Simulation summary

hausmannite (Mn$_3$O$_4$)
functional: r2SCAN+D3
remark: D3 may have made this false; without LO-TO splitting
highest zone-center phonon frequency: 633 cm⁻¹
experiment: highest zone-centre phonon = 660 cm⁻¹ (tetragonal spinel, single crystal, 300 K, Raman scattering)

PbVO$_2$(SeO$_3$)F [Pbca, orthorhombic], structure from r2SCAN relaxation
functional: DD-RSH-CAM with spin-orbit coupling
calculated least direct gap: 5.28 eV